First-principles data

## InAlPSb (Pmm2), at 2 GPa
revTPSS results
theoretical band gap: 0.00 eV

## In3P2As (Cc), +1% uniaxial strain along [001]
PET-OMat-S+D3(BJ) (machine-learned potential) results
volume: 26.6 Å³/atom

## BaSrZr2O6 (Imm2), -2% biaxial strain in the (010) plane
PBEsol results
remark: doubtful
hole mass (harmonic mean over directions): 2.299 m_e

## NiPtCu (P3m1)
revPBE results
theoretical band gap: 0.00 eV

## iron titanium trioxide (FeTiO3) (R-3), at the lattice parameters of FeNiO3
PBE+rVV10L results
magnetic moment: 0.80 μB/atom

## TiTaSi2 (Pm)
PET-MAD-S 1.6 (machine-learned potential) results
remark: without LO-TO splitting
highest zone-center phonon: 419 cm-1

## Zn3SeTe2 (Cmc21)
PBE+D3 results
lowest optical phonon at the zone centre (negative if imaginary): 30.68 cm⁻¹

## HfTaC2 (P4/mmm), at 10 GPa
PBE results
density of states within about 0.2 eV of the Fermi level: 0.265 states/eV per atom

## ordered Ta0.5Nb0.5P (Imm2)
PET-OMat-S (machine-learned potential) results
volume: 16.0 Å³/atom

## InGaO3 (P63/mmc)
rSCAN results
theoretical smallest direct gap: 2.328 eV
measured: InGaO3 (β-Ga2O3 type, C2/m): band gap = 3.3 eV (approximate)

## C15 ZrCo2 (Fd-3m), spins ferromagnetic
PBE results
volume: 13.6 Å³/atom
measured: ZrCo2 (Fd-3m): volume = 13.89 Å³/atom (diffraction)

## trigermanium tetranitride (Ge3N4) (P31c)
LDA results
electron effective mass: 0.27 m_e

## LaYAl2O6 (R32), -1.2% uniaxial strain along [0001]
PBEsol results
volume: 10.4 Å³/atom

## TaNbO4 (Cmmm)
TPSS results
density of states within about 0.2 eV of the Fermi level: 0.472 states/eV per atom

## ordered CdSe0.5S0.5 (P-4m2), +2% uniaxial deformation along [100]
Stillinger-Weber (force field) results
energy relative to the unstrained cell: 2.914 meV/atom
uniaxial stress, positive in tension: 1.738 GPa

## PbSi4C4Sn (R3m)
rev-vdW-DF2 results
density: 5.693 g/cm³
mean distance to the nearest neighbour: 2.030 Å
lattice constant a: 3.128 Å
lattice constant c: 50.23 Å
mean distance from the Pb site to its first shell of neighbours: 2.808 Å

## Sb2PClI2 (Pmc21)
PBE+D3(BJ) results
volume: 29.8 Å³/atom

## CrTi2HfN4 (Pmmm), -1% biaxial strain in the (001) plane
PBE results
magnetic moment: 0.22 μB/atom

## LaYGa2O6 (P4/mmm)
revPBE results
volume: 11.9 Å³/atom

## CaCu5-type LaCo5 (P6/mmm)
PBEsol results
lattice constant a: 4.945 Å
lattice constant c: 3.937 Å
density: 8.637 g/cm³
mean distance to the nearest neighbour: 2.502 Å
shortest distance from Co to its first shell of neighbours: 2.431 Å
longest distance from Co to its first shell of neighbours: 2.472 Å
measured: a = 5.11, c = 3.97 Å, density = 7.983 g/cm³ (CaCu5 type, X-ray density)

## Co2Ir2NiCu3 (P1), (001) in-plane biaxial strain of +0.8%
PBE results
volume: 12.5 Å³/atom

## cesium hexabromoselenate(IV) (Cs2SeBr6) (Fm-3m), (001) in-plane biaxial strain of -0.5%
PBEsol results
theoretical band gap: 1.70 eV

## HfZr2CN2 (P3m1), +2.4% uniaxial deformation along [0001]
vdW-DF-cx results
density of states within about 0.2 eV of the Fermi level: 0.278 states/eV per atom

## L10 AuAg (P4/mmm), +1.5% uniaxial deformation along [100]
PBE results
lattice constant c: 4.168 Å
density: 14.16 g/cm³
mean distance to the nearest neighbour: 2.903 Å
shortest distance from Au to its first shell of neighbours: 2.903 Å
longest distance from Au to its first shell of neighbours: 2.953 Å
mean transverse strain: -0.607 %